First-principles data

1. W3MoS7Te, sheet, +1.2% biaxial strain in its plane: DFT (r2SCAN) mean distance to the closest neighbouring atom 2.437 Å, geometric thickness (center to center of the outermost atoms) 3.576 Å, shortest center-to-vertex distance in the Mo coordination polyhedron 2.409 Å, distance from Mo to its farthest first-shell neighbor 2.431 Å
2. lead zirconate titanate 50/50 (P4/mmm), at a pressure of 1.5 GPa: DFT (PBEsol) (remark: doubtful: the differences between the cells may be largely numerical noise or rounding) hole eff. mass (directional harmonic avg.) 0.427 mₑ
3. rock-salt ZrC (Fm-3m), +3% uniaxial strain along [001]: DFT (PBE) density of states N(E) averaged over approximately EF ± 0.2 eV 0.155 states/eV per atom, average electron speed at the Fermi level 5.488 10⁵ m/s, elastic strain energy 13.76 meV atom⁻¹, uniaxial normal stress (compression negative) 10.90 GPa
4. orthorhombic SrSnO3 (Pnma): PBEsol+D3(BJ) V/N 13.1 Å³ per atom [experimental value: volume 13.13 Å³/atom (diffraction)]